CsOs2O6 (Fd-3m) by PBE+D3 => longitudinal speed of sound 5.76 km/s, transverse speed of sound 3.36 km/s, Debye temperature 452 K; vs lab value: Debye temperature 232 K (β-pyrochlore)
CaTi2O4-type magnesium chromite by r2SCAN+U, at 300 K with vibrations => volume 9.5 Å³/atom; vs lab value: MgCr2O4 (Fd-3m): volume 10.33 Å³/atom (diffraction)